Simulation summary

rock-salt PSc (Fm-3m) was studied in PET-MAD-S 1.6 (machine-learned potential), where its atomic volume equals 18.9 Å³ per atom. Experiment gives it a volume of 18.74 Å³/atom (diffraction). Within PBEsol, NiPtV (Imm2) ((010) biaxial strain, ε = -2.4%) is found to have an average DOS within approximately ±0.2 eV of the Fermi level of 0.784 states/eV per atom and a mean Fermi speed of 3.842 10⁵ m/s. NbS4W (P-6m2) was studied in PBE+D3(BJ), where its atomic volume equals 18.0 Å³ per atom. O5TaV (I4mm) was studied in r2SCAN, where its calculated Eg^dir equals 0.398 eV. wurtzite CdS (P63mc) (-1% biaxial strain in the (10-10) plane) was studied in SevenNet-l3i5+D3(BJ) (machine-learned potential), where its atomic volume equals 25.1 Å³ per atom. Experimentally, unstrained CdS (P63mc) has a volume of 25.12 Å³/atom (diffraction). Ga2O3 (R-3) (+1.2% uniaxial deformation along [0001]) was studied in PBE (remark: doubtful: it includes the strain energy of another functional's geometry), where its ΔE vs. the undeformed cell equals -1.748 meV/atom. Within mBJ, Pb2ZrHfO6 (P4/mmm) (remark: doubtful) is found to have an average electron effective mass of 0.35 m₀. ordered Mg0.2Hg0.8O (R3m) was studied in LDA (remark: without LO-TO splitting), where its top zone-centre optical mode equals 615 cm⁻¹. A sheet of MoReS4 was studied in r2SCAN, where its work function equals 4.64 eV. Within PBEsol, O3PdSSc2 (P-6m2) is found to have an average DOS within approximately ±0.2 eV of the Fermi level of 0.483 states/eV per atom. Co3Cu2Ni3 (R-3m) (at 5 gigapascals) was studied in PBE, where its average DOS within approximately ±0.2 eV of the Fermi level equals 1.292 states/eV per atom, its spin polarization near the Fermi level equals -75.80 % and its highest spin magnetic moment among all atomic sites equals 1.825 μ_B. Within PBE, ZrVN2 (P4/mmm) (+2.25% uniaxial strain along [110]) is found to have a total magnetic moment per atom of 0.30 Bohr magnetons per atom. Within SevenNet-0 (machine-learned potential), dhcp Al is found to have an atomic volume of 16.5 Å³ per atom. Experiment gives Al (Fm-3m) a volume of 16.41 Å³/atom (diffraction). CGe2Si7 (R3m) was studied in PET-OMat-S (machine-learned potential), where its lowest Γ-point phonon frequency excluding acoustic modes (imaginary reported as negative) equals 65.71 cm⁻¹. Within MACE-MPA-0 (machine-learned potential), InGa4AlP6 (R3) (-2% biaxial strain in the (0001) plane) is found to have a ΔE vs. the undeformed cell of 9.478 meV/atom and an average in-plane normal stress (+ tensile, − compressive) of -3.554 GPa. Within PBEsol, GdHgTl (P63/mmc) (remark: doubtful) is found to have an average DOS within approximately ±0.2 eV of the Fermi level of 0.513 states/eV per atom and a spin polarization near the Fermi level of 10.56 %. Within EAM (force field), CoPd (P-3m1) is found to have an atomic volume of 13.2 Å³ per atom. Co7FeNi8 (Fmmm) was studied in MEAM (force field), where its B0 equals 205 GPa. Within PBEsol, Ge2SnTe3 (P-3m1) is found to have a lattice constant a of 4.260 Å, a c of 10.47 Å, a crystallographic density Dx of 6.528 g/cm^3 and an average nearest-neighbour interatomic distance of 2.991 Å. Within PBE, InGa3Al2N6 (P-4m2) (+1.5% biaxial strain in the (001) plane) is found to have an atomic volume of 12.2 Å³ per atom. Within LDA, C3Ge2Sn5 (I-4m2) (at 3 gigapascals) is found to have a calculated band gap of 0.00 eV. Within PBEsol, BiLiO6Ti2 (R3) ((0001) biaxial strain, ε = -1%) (remark: doubtful) is found to have a hole effective mass mh* harmonically averaged over directions of 1.916 m₀. Within PBE+D3(BJ), ordered Mg0.25Hg0.75S (Pm) (remark: doubtful: it includes the strain energy of another functional's geometry) is found to have a formation enthalpy of -0.52 eV/atom. AgMo (Pm-3m) was studied in r2SCAN, where its formation enthalpy equals 1.05 eV/atom.